First-principles data

formula; symmetry; method; result; experiment
MnTiMoO₆; P4₂nm; r2SCAN+U; "hole mass (in the ab plane) 3.5 m_e; hole mass (along c) 11 m_e"; -
SrLa2O4; Pnma; r²SCAN; distance to the next valence band 0.00 eV; -
Y₄IrInGe₄; C2/m; r²SCAN; "mean Bader basin volume (Y) 16.3 Å³; mean Bader basin volume (Ir) 24.0 Å³; mean Bader basin volume (In) 27.8 Å³; mean Bader basin volume (Ge) 24.4 Å³"; -
Np2CmO6; C2; r2SCAN+U; calculated band gap 0.71 eV; -
Sc₄RuAu₃; P4/mmm; r²SCAN; resistivity times mean free path along worst axis 14.1 ×10⁻¹⁶ Ω m²; -
CaY2Cu2AgIn3; Amm2; r²SCAN; "colour CIELAB (L*) 79; colour CIELAB (a*) 1; colour CIELAB (b*) 5; colour CIELAB (C*) 5"; -
TiTa6Rh; Amm2; r²SCAN; "width of hyperbolic range 0.00 eV; mean interband ε2 from 800 to 2500 nm 43"; -
YMnO3; P63cm; r2SCAN+U; "elastic constant (C11) 228 GPa; elastic constant (C12) 112 GPa; elastic constant (C13) 127 GPa; elastic constant (C33) 325 GPa; elastic constant (C44) 101 GPa"; C11 185 GPa (hexagonal, single crystal, 4 K, pulsed-echo ultrasound), C33 298 GPa (hexagonal, single crystal, 4 K, pulsed-echo ultrasound), C44 98.6 GPa (hexagonal, single crystal, 4 K, pulsed-echo ultrasound)
FeCo3Pt; P21/m; r²SCAN; "site moments (Fe) 3.09 μB; site moments (Pt) 0.37 μB"; -
Mg5CuGa2; P63/mmc; r²SCAN; bulk modulus 56 GPa; -
Rh₆IrAl; P4/mmm; r²SCAN; resistivity times mean free path along worst axis 14.3 ×10⁻¹⁶ Ω m²; -
Sr₃Ca₇; C2/m; r²SCAN; "shear modulus 7.4 GPa; Young's modulus 19.1 GPa; Poisson ratio 0.29; density 1.92 g/cm³; hydrostatic bulk modulus 15.5 GPa; universal anisotropy index 3.2"; -
Ba3ZrV2O9; C2; r2SCAN+U; "largest spin moment within a sphere 0.75 μB; best other order less best altermagnet -17 meV per magnetic atom"; -
La5Co2Te; I4/mcm; r²SCAN; "electrons per atom (filled shells, Te 5s) 1.6; band centre from the Fermi level (filled shells, Te 5s) -12.04 eV; electrons per atom (filled shells, Te 5p) 4.4; band centre from the Fermi level (filled shells, Te 5p) -3.93 eV"; -
tetragonal NH₆PO₄; -; r²SCAN; "mean Bader basin volume (N) 16.7 Å³; mean Bader basin volume (H) 2.1 Å³; mean Bader basin volume (P) 2.8 Å³; mean Bader basin volume (O) 17.4 Å³"; -
NbPd4Al5; P4/mmm; r²SCAN; resistivity times mean free path along worst axis 17.4 ×10⁻¹⁶ Ω m²; -
(NH₄)₂MnCl₄·2H₂O; I4̄2m; r2SCAN+U+rVV10; "energy above hull 0.0 meV/atom; density 2.01 g/cm³"; (NH4)2MnCl4(H2O)2 (K2CuCl4(H2O)2 type, tetragonal, P42/mnm): density 1.906 g/cm³ (X-ray density)
Pd₄Cu₃As₂; P3̄m1; r²SCAN; "nearest neighbours (Cu–Cu) 2.45 Å; nearest neighbours (Cu–As) 2.50 Å; nearest neighbours (Pd–As) 2.53 Å; nearest neighbours (Pd–Cu) 2.66 Å"; -
Nb₂Ga₃Al₄; C2/m; r²SCAN; "electrons per atom (filled shells, Nb 4d) 4.7; band centre from the Fermi level (filled shells, Nb 4d) -2.23 eV; electrons per atom (filled shells, Ga 4s) 1.0; band centre from the Fermi level (filled shells, Ga 4s) -6.64 eV; electrons per atom (filled shells, Ga 4p) 2.0; band centre from the Fermi level (filled shells, Ga 4p) -4.08 eV"; -
Sr₂Pd₅Cu₂Sb; P4/mbm; r²SCAN; "mean Bader charge (Sr) 1.35 e; mean Bader charge (Pd) -0.53 e; mean Bader charge (Cu) -0.04 e; mean Bader charge (Sb) 0.04 e"; -
BaPdPtAl; R3m; r²SCAN; "interband ε2 (0.5 eV) 71; interband ε2 (0.75 eV) 37; interband ε2 (1 eV) 35; interband ε2 (1.25 eV) 20; interband ε2 (1.5 eV) 13; interband ε2 (2 eV) 10"; -
Li2HfBr6; P-31c; r2SCAN+rVV10; "mean Bader charge (Li) 0.91 e; mean Bader charge (Hf) 2.33 e; mean Bader charge (Br) -0.69 e"; -
Mg₃Zn₂Ga₃; Cmcm; r²SCAN; "width of hyperbolic range 0.00 eV; mean interband ε2 from 800 to 2500 nm 56"; -
Nb₃InB₂; P6₃/mmc; r²SCAN; states at the Fermi level 0.37 per eV per atom; -